When Pt4ZnSi3 (space group Pm) is calculated with DFT (r2SCAN), the reflectivity for light of wavelength 450 nm is 49 %, the reflectivity for light of wavelength 550 nm is 46 %, the reflectivity for light of wavelength 633 nm is 47 % and the reflectivity for light of wavelength 650 nm is 47 %.

When CaPo (space group Fm-3m) is calculated with GW (G0W0@r2SCAN), the computed min. direct gap is 3.14 eV, the quasiparticle residue at the top of the valence band is 0.79, the QP weight at the CBM is 0.79, the computed electronic band gap Eg with SOC included is 2.08 eV and the computed spin-orbit-corrected direct band-gap energy is 2.39 eV.

When orthorhombic Ba2YInTe5 (space group Cmc2_1, #36) is calculated with hybrid DFT (HSE06), the computed band gap Eg is 1.40 eV. When it is measured, the band gap is 1.36 eV (powder, diffuse reflectance).

When rhombohedral YZr4S8 (space group R-3m, #166) is calculated with DFT (r2SCAN) (remark: metallic, and in good metals electrons carry most of the heat), the Pugh's ratio B/G is 1.48, the longitudinal elastic wave velocity (vl) is 5.40 km s⁻¹, the transverse speed of sound is 3.22 km s⁻¹, the average acoustic velocity is 3.56 km s⁻¹, the T_Debye is 375 K and the minimum lattice thermal conductivity is 0.82 W/(m·K).